DFT results

MACE-MPA-0 (machine-learned potential) predicts that SbN₃ (space group R3) has a lowest optical phonon at the zone centre (negative if imaginary) of 201.9 cm⁻¹.
PET-OMat-S (machine-learned potential) gives Al₄B₂P₅Sb (space group P3m1) (remark: without LO-TO splitting) a highest zone-center phonon frequency of 747 cm⁻¹.
vdW-DF2 predicts that BaAl₂HfO₆ (space group R-3) has a formation energy of -3.40 eV per atom.
SevenNet-l3i5 (machine-learned potential) predicts that Cu₂InAlO₄ (space group P2/m) (+1% isotropic strain within the (100) plane) has a volume of 12.2 Å³ per atom.
Experiment gives unstrained NiO (Fm-3m) a volume of 9.12 Å³/atom (diffraction). r2SCAN gives NiO (space group R-3m) (+1.5% uniaxial strain along [1-100]) a volume of 9.1 Å³ per atom.
DD-r2SCANH gives MgLi₂TiS₄ (space group I-42m) a computed smallest direct gap of 4.161 eV.
PBEsol gives Ru4Al (space group I4/m) a density of 10.61 g/cm³, a mean distance to the nearest neighbour of 2.631 Å, a lattice constant a of 5.992 Å, a lattice constant c of 3.760 Å and a mean distance from the Ru site to its 12 nearest neighbours of 2.670 Å.
BEEF-vdW gives Ti3MoC4 (space group R-3m) a computed band gap of 0.00 eV.
PBEsol predicts that Ti3NbRu3Co (space group P4mm) has a shear modulus (Hill average) of 89.45 GPa, a Young's modulus (Hill average) of 236.6 GPa, an elastic constant C11 of 369.6 GPa, an elastic constant C12 of 127.5 GPa, an elastic constant C13 of 168.3 GPa and an elastic constant C33 of 333.2 GPa.
HSE06 gives K₂Sb₂SSe₃ (space group P1) (at 8 GPa) a longest distance from Sb to its first shell of neighbours of 2.788 Å and a change in volume of -28.56 %.
HSE06 predicts that NaMoIn2F6 (space group Fm-3m) has a net magnetic moment of 0.30 μB per atom.
LDA predicts that Pt₃Ni₅ (space group R3m) (spin polarization neglected) (remark: doubtful: it includes the strain energy of another functional's geometry) has an energy relative to the ferromagnetic start of 16.88 meV per Ni atom.
PBEsol predicts that Zr₃NbGa₂C₂ (space group P-3m1) has a volume of 15.9 Å³ per atom.
HSE06 predicts that Ba2IrHgN (space group P4/mmm) has a lowest optical phonon at the zone centre (negative if imaginary) of 26.29 cm⁻¹.
LDA (VWN) gives LaMn₂Si₂C (space group P4/mmm) (in the ferromagnetic phase) a net magnetic moment of 0.03 μB per atom.
MACE-MPA-0 (machine-learned potential) predicts that Ni₂CuIn₄ (space group R-3m) has a volume of 19.5 Å³ per atom.
HSE06 gives Ca2LaInSi (space group I4mm) (remark: doubtful: it includes the strain energy of another functional's geometry) a formation energy of -0.39 eV per atom.
rMS-RPBEl gives Ti7FeN2 (space group Fm-3m) (remark: not the ground state) a net magnetic moment of 0.17 μB per atom.
RS-DDH gives HfTiMo₂O₁₀ (space group P-1) (+2.4% [001] uniaxial strain) a computed band gap of 4.27 eV.
PBEsol+SOC gives HfTe (space group P-6m2) a density of states within about 0.2 eV of the Fermi level of 0.139 states/eV per atom.
r2SCAN predicts that FeZn₆ (space group Fm-3m) (in the ferromagnetic phase) has a density of states within about 0.4 eV of the Fermi level of 0.332 states/eV per atom and a largest spin moment on one atom of 2.107 μB.
optPBE-vdW gives Mo₂Ga₂C (space group P6₃/mmc) a formation energy of -0.17 eV per atom.
r2SCAN+rVV10 gives Ni₂AuAgSb₄ (space group P2/m) a computed band gap of 0.00 eV.
HSE06+D3(BJ) predicts that C₁₂H₈N₂Te₄ (space group P-1) (-1% isotropic strain within the (001) plane) has a density of states within about 0.4 eV of the Fermi level of 0.071 states/eV per atom, an energy relative to the unstrained cell of 0.313 meV/atom and a mean in-plane stress, positive in tension of -0.380 GPa.
r2SCAN predicts that Zn4HgSeTe4 (space group P1) (+0.8% biaxial strain in the (001) plane) has a mean electron effective mass of 0.09 electron masses.
HSEsol predicts that Hg₃Sn₃S₂Te₄ (space group P4mm) (at the lattice parameters of Pb₃Sn₃S₂Te₄) has a computed band gap of 0.00 eV.
SevenNet-l3i5 (machine-learned potential) predicts that Cu5Al2 (space group I4/mmm) (at 2.5 GPa) has a volume of 12.3 Å³ per atom.
HSE06 gives CaSnSb₂O₈ (space group Cmmm) a computed band gap of 2.48 eV.
evGW0@r2SCAN predicts that CTe₂ (space group Pbcn) has a computed band gap of 2.49 eV.
PBEsol+U+SOC gives Pu₂O₂S (space group P-3m1) (+2.4% [0001] uniaxial strain, lateral dimensions fixed) a largest spin moment on one atom of 4.752 μB and a largest orbital moment on one atom, in size of 1.717 μB.
Experimentally, unstrained Mg3Nb6O11 (P-3m1) has a volume of 11.80 Å³/atom (diffraction). HSE06 predicts that Mg3Nb6O11 (space group P-3m1) (+1.5% biaxial strain in the (10-10) plane) has a volume of 11.9 Å³ per atom.
rev-vdW-DF2 predicts that Mg₂NCl (space group P-6m2) has a volume of 18.5 Å³ per atom.